First-principles data

[GFN1-xTB (tight binding)] SiGe (space group P3m1): K0 = 77 GPa
[SevenNet-l3i5 (machine-learned potential)] Mn3FeSb4 (space group P2/m, #10): K0 = 46 GPa
[PET-MAD-S 1.6 (machine-learned potential)] BiVO4 (space group Cmmm, #65): K0 = 157 GPa; vs observed: BiVO4 (C2/c): bulk modulus 150 GPa
[MACE-MPA-0 (machine-learned potential)] HfWCSn (space group R3m): K0 = 152 GPa
[optB86b-vdW] hexagonal close-packed Pd: K0 = 186 GPa; vs observed: Pd (fcc, Fm-3m): bulk modulus 180 GPa
[PET-OMat-S (machine-learned potential)] W4Mo3 (space group Fmmm, #69): K0 = 274 GPa
[PET-OMat-S (machine-learned potential)] Mg2Cd2HgTe5 (space group P3m1, #156): K0 = 33 GPa
[PET-OMAD-S (machine-learned potential)] ordered HgTe0.25Se0.75 (space group P-43m, #215): K0 = 47 GPa
[r2SCAN] ordered Nb0.5Ta0.5C (space group P4/mmm, #123): K0 = 326 GPa
[PET-OMat-S (machine-learned potential)] MnPtPdNi (space group Pmmm, #47): K0 = 155 GPa
[vdW-DF] ZnTaO3 (space group Pm-3m, #221): K0 = 192 GPa
[PET-OMat-S (machine-learned potential)] VGeSi (space group I4mm): K0 = 150 GPa
[r2SCAN] Li3CrS4 (space group P-43m, #215): K0 = 13 GPa
[MACE-MPA-0 (machine-learned potential)] Fe2CoCu (space group Cmmm): K0 = 161 GPa
[PBEsol] GaSb: K0 = 51 GPa; vs observed: bulk modulus 56 GPa (polycrystal, 298 K)
[PBEsol] GaN: K0 = 189 GPa; vs observed: bulk modulus 210 GPa (isotropic average of measured elastic constants)
[CHGNet 0.3.0 (machine-learned potential)] ordered Sn0.5Si0.5O2 (space group Cmmm, #65), lattice fixed to that of SnGeO4: K0 = 133 GPa
[MACE-MPA-0 (machine-learned potential)] TiCrC2 (space group R-3m, #166): K0 = 276 GPa
[PET-MAD-S 1.6 (machine-learned potential)] Pb2CGe (space group R3m, #160): K0 = 54 GPa
[PBE] LuYTa2O8 (space group C2, #5): K0 = 150 GPa
[PET-MAD-S 1.6+D3(BJ) (machine-learned potential)] ordered In0.25Ga0.75S (space group P3m1, #156): K0 = 38 GPa
[PBEsol] Ga3Al3As5Sb (space group P3m1): K0 = 66 GPa
[PET-OMAD-S+D3(BJ) (machine-learned potential)] ordered InSe0.5S0.5 (space group R3m, #160): K0 = 35 GPa
[MACE-MPA-0+D3(BJ) (machine-learned potential)] Al4Te2SeS (space group P3m1, #156): K0 = 28 GPa